Simulation summary

We ran PBE on tetragonal Tm₂Ni₇AlAs₃ (I4̄m2, tetragonal) and found that its volume is 15 Å³/atom.

We ran PBE on monoclinic MgCdPb₂O₄ (Pm, monoclinic) (shear strain of +5.4% between the [001] and [010] directions) and found that its energy relative to the unstrained cell is 1.810 meV/atom and its shear stress is 0.548 GPa.

When rhombohedral GaBAsSb (R3m, rhombohedral) is calculated with PET-OMAD-S (machine-learned potential), the bulk modulus is 79 GPa.

We ran PBEsol on KLaZr2O6 (I-42m) (-2.4% biaxial strain in the (001) plane) and found that its hole mass (harmonic mean over directions) is 1.276 m_e, its energy relative to the unstrained cell is 15.32 meV/atom and its mean in-plane stress, positive in tension is -7.407 GPa.

We ran PBEsol on monoclinic ordered Ge₀.₅Si₂.₅N₄ (Pm, monoclinic) and found that its mean electron effective mass is 0.47 m_e.

When tetragonal ordered GaP₀.₅Sb₀.₅ (P4̄m2, tetragonal) is calculated with PET-OMAD-S (machine-learned potential), the lowest optical phonon at the zone centre (negative if imaginary) is 72.65 cm⁻¹.

When PtNiTe2 (R3m) (+1% biaxial strain in the (0001) plane) is calculated with PBE, the density of states within about 0.2 eV of the Fermi level is 0.533 states/eV per atom and the mean Fermi velocity is 6.789 10⁵ m/s.

We ran PBEsol on trigonal MgCdZn₂O₄ (P3m1, trigonal) (ε_[11̄00] = -2%, uniaxial) and found that its volume is 13 Å³/atom.

We ran GFN1-xTB (tight binding) on monoclinic GeSi₁₁ (C2, monoclinic) and found that its volume is 22 Å³/atom.

When rhombohedral NiO₈ICl (R3, rhombohedral) is calculated with r2SCAN+rVV10, the formation energy is -0.2 eV/atom.

When TiBiFe2O6 (R3) (-2.4% uniaxial strain along [0001], other dimensions held) is calculated with PBEsol, the net magnetic moment is 0.0 μB/atom.

We ran PBE+U on cubic Eu₆Pt₁₃Ga₄ (Im3̄m, cubic) and found that its net magnetic moment is 1.8 μB/atom.

When monoclinic PtPdNi₂Ge₄ (Pm, monoclinic) (-1.2% (001) biaxial strain) is calculated with PBEsol, the longest distance from Ge to its first shell of neighbours is 2.865 Å and the strain normal to the (001) plane is 1.337 %.

When trigonal BaZnSe₂ (P3m1, trigonal) (pressurized to 1 GPa) is calculated with PBE, the lattice constant a is 4.413 Å, the lattice constant c is 7.925 Å, the density is 4.481 g/cm³, the mean distance to the nearest neighbour is 2.632 Å, the shortest distance from Ba to its first shell of neighbours is 3.002 Å and the longest distance from Ba to its first shell of neighbours is 3.201 Å.

When orthorhombic WRe₃O₁₂ (Pmm2, orthorhombic) is calculated with vdW-DF (remark: doubtful), the density of states within about 0.4 eV of the Fermi level is 0.361 states/eV per atom.

We ran WC on trigonal InGa₂NAs₂ (P3m1, trigonal) (remark: doubtful: it includes the strain energy of another functional's geometry) and found that its formation energy is 0.0 eV/atom.

We ran PBE on MgCd2Zn5S8 (P3m1) and found that its calculated smallest direct gap is 1.602 eV.

When hexagonal TiO₂ (titanium dioxide) (P6₂22, hexagonal) (-2% (101̄0) biaxial strain) is calculated with optB88-vdW, the mean electron effective mass is 1.22 m_e. Measurements on unstrained TiO2 (anatase, I41/amd) find an electron mass of 1 m_e (approximate).

When Sc2GaAlO6 (P-6m2) (-1.6% uniaxial strain along [0001]) is calculated with HSE06, the calculated band gap is 5.1 eV.

We ran MACE-MPA-0 (machine-learned potential) on hexagonal lithium antimonide (P6₃/mmc, hexagonal) (pressurized to 4.5 GPa) and found that its volume is 17 Å³/atom. As measured, Li3Sb (P63/mmc) at ambient pressure has a volume of 19.88 Å³/atom (diffraction).

We ran r2SCAN on monoclinic GaAlNP (Cm, monoclinic) (-0.8% (001) biaxial strain) and found that its longest distance from P to its first shell of neighbours is 2.380 Å and its strain normal to the (001) plane is 0.655 %.

We ran PBEsol on monoclinic Li₂ScTaTe₄ (P2/m, monoclinic) and found that its calculated band gap is 0.0 eV.

When cubic Sb (antimony) (Pm3̄m, cubic) is calculated with PET-OMAD-S (machine-learned potential), the bulk modulus is 62 GPa. Experiment gives Sb (R-3m) a bulk modulus of 39.8 GPa.

We ran PBE on rhombohedral PtBiSb (R3, rhombohedral) (-1.5% (0001) biaxial strain) and found that its volume is 25 Å³/atom.